ZrTl2Br6 (P4/mnc) was studied in r2SCAN+rVV10, where its cell volume per atom equals 31.6 A^3/atom.
The (151) facet of NiScSi3 (Cmmm) (NSP calculation) was studied in DFT (r2SCAN), where its work function φ equals 4.53 eV.
The (101) facet of B19 IrMo (Pmma) was studied in DFT (r2SCAN), where its surface formation energy equals 3.22 J/m2.
ZrO2: monoclinic ZrO2 with 1 C and 2 Y added, and 2 Zr removed, structure 1b822a was studied in our DFT code (PBEsol), where its E_rel (start = 0) equals -0.62 eV.
The (110) surface of TmNiGe3 (Cmmm) (no spin) was studied in DFT (r2SCAN), where its work function φ equals 4.41 eV.
Within RPBE, the (001) facet of CoCaSi (P4/nmm) (remark: relaxed again to a c axis 16% longer than its try's) is found to have a ΔE_H (RPBE) of -0.10 eV, a ΔE_N (RPBE) of -0.98 eV and a DFT-RPBE ΔΔE_ads(H − N) of 0.88 eV.
Within VASP (PBEsol with hybrid band edges), CuInSe2 grown at 900 °C with copper share 1 and anion share 1, incorporating 30% CuGaSe2 and 10^18 zinc dopant atoms per cm³ is found to have a base-10 logarithm of the hole concentration per cm³ of 18.23 and a supersaturation expressed as a chemical potential difference of -0.925 eV.
As measured, Rh2BaB2 (I4/mmm) has a volume of 17.24 Å³/atom (diffraction). Within DFT (r2SCAN), Rh2BaB2 (I4/mmm) is found to have a cell volume per atom of 17.5 A^3/atom.